PBEsol predicts that rhombohedral CuGe4S2Se3 in R3m has a cell volume per atom of 20.4 Å³/atom.

PBEsol predicts that monoclinic GaB4As5 in Cm (remark: without LO-TO splitting) has a highest-frequency Γ mode without LO–TO splitting of 662 cm-1.

r²SCAN gives tetragonal TaTe4 in P4/mcc a cell volume per atom of 30.3 Å³/atom. In the lab, TaTe4 (P4cc) shows a volume of 28.89 Å³/atom (diffraction).

G0W0+BSE gives orthorhombic CuNCO in Cmcm a refractive index at λ = 589 nm from the Bethe–Salpeter equation of 2.455.

PBEsol+D3 gives monoclinic Ag2Al in C2/m a density of electronic states g(E) within roughly 0.2 eV on either side of the Fermi level of 0.296 states/eV per atom.

HSEsol gives cubic Ru4NiRh3P4 in P-43m a calculated band gap of 0.00 eV.

LDA gives rhombohedral TlBiS2 in R-3m (at 2 GPa) (remark: doubtful: the gap is so narrow that the bands may be crossed or inverted) a calculated band gap of 0.10 eV. Measurements on TlBiS2 (R-3m) at ambient pressure find a band gap of 0.4 eV.

r2SCAN+D3(BJ) gives tetragonal ordered Mg0.5Cd0.25Zn0.25O in I-42m (+0.8% equibiaxial strain in (001)) (remark: without LO-TO splitting) a highest-frequency Γ mode without LO–TO splitting of 535 cm-1.